DFT results

1. M-yttrium tantalate, Fe_{Ta}, 1 out of 4: PBEsol+SOC net spin moment of the cell 2.998 μB, largest spin moment on one atom 2.140 μB, largest orbital moment on one atom, in size 0.007 μB
2. BeMg7C16 (space group Cm), near configuration: HISS (remark: doubtful: it includes the strain energy of another functional's geometry) interaction energy of the pair (negative for attraction) -0.502 eV
3. ZrPt5Zn4 (space group P4/mmm), (110) surface, 6.1 Å film: DFT (PBEsol) surface energy 1.8 J/m2
4. Al3GaP3As (space group Pm), neutral V_{As}, 32 atoms/cell: AK13 (remark: doubtful) net spin moment of the cell 0.994 μB
5. AuCrSe4 (space group P2/m), neutral Au_{Se} (next to 2 Cr and 1 Se), 24 atoms/cell: r2SCAN meta-GGA (remark: doubtful: the moment doesn't fit the electron count, so bands are partly filled on this k-mesh) net spin moment of the cell 0.715 μB, largest spin moment on one atom 3.142 μB
6. Pd7InSb2As2 (space group C2/m): DFT (PBEsol) (remark: doubtful: it relaxed to a cell whose proportions differ from the given one's by over 8%) volume 19 Å³/atom
7. ordered MoS1.25Te0.75 (space group Pm), neutral S_{i}, 24-site supercell, all Δμ = 0 relative to the elemental phases: rVV10 formation energy 0.7 eV
8. GaTi2Si3(010) surface (space group Amm2), d_slab = 5.3 Å: DFT (PBEsol) work function 4.4 eV
9. Sc4Au3Ge (space group R-3m), neutral Sc vacancy (14-fold site), 32-atom cell: r2SCAN meta-GGA (remark: doubtful: the average over energy may be far from the value at the Fermi level itself, and can even change the other way) density of states within about 0.4 eV of the Fermi level 0.618 states/eV per atom
10. IrCa4O6 (space group R-3c), Ag_{Ir}, 1 out of 4: rMS-RPBEl (remark: doubtful: the moment doesn't fit the electron count, so bands are partly filled on this k-mesh) net spin moment of the cell 4.36 μB, largest spin moment on one atom 0.797 μB
11. PdIrNb2(110) surface (space group P4/mmm), d_slab = 7.9 Å: rev-vdW-DF2 (remark: doubtful: it includes the strain energy of another functional's geometry) surface energy 2.6 J/m2
12. strontium peroxide (space group I4/mmm): r2SCAN meta-GGA volume 14 Å³/atom [measured: volume = 13.76 Å³/atom (diffraction)]
13. Al2MnV(110) surface (space group F-43m), d_slab = 8.3 Å: r²SCAN+rVV10 (remark: doubtful) calculated band gap 0.0 eV
14. Cu2NiLa(11-20) surface (space group R3m), d_slab = 6.2 Å: DFT-LDA work function 3.7 eV
15. SnIn2Se(110) surface (space group I-42d), d_slab = 4.5 Å: r2SCAN meta-GGA ionization potential 5.0 eV
16. Sc5TiIn6 (space group Immm): SOGGA (remark: doubtful: it includes the strain energy of another functional's geometry) formation energy -0.4 eV/atom